Ag2ZnGa [Fmmm] | hybrid DFT (HSE06) | cell volume per atom: 16.6 Å³/atom
antiperovskite Sr3SnO [No. 221] | hybrid DFT (HSE06) | cell volume per atom: 27.3 Å³/atom
MgCdHgS3 [No. 8] | DFT (PBEsol) | cell volume per atom: 24.1 Å³/atom
rutile GeO2 [P42/mnm], -2% uniaxial strain along [110] | PET-OMat-S (machine-learned potential) | cell volume per atom: 9.6 Å³/atom; vs measured: unstrained GeO2 (P42/mnm): volume 9.23 Å³/atom (diffraction)
Mn3Si [Pm-3n] | hybrid DFT (HSE06) (remark: doubtful) | cell volume per atom: 15.4 Å³/atom; vs measured: Mn3Si (Fm-3m): volume 11.67 Å³/atom (diffraction)
MgCu2Ga [Fm-3m] | DFT (r2SCAN) | cell volume per atom: 13.7 Å³/atom
CaMgC3 [No. 31] | DFT (r2SCAN) | cell volume per atom: 14.6 Å³/atom
Mo3Ru5 [No. 187] | DFT (r2SCAN) | cell volume per atom: 14.3 Å³/atom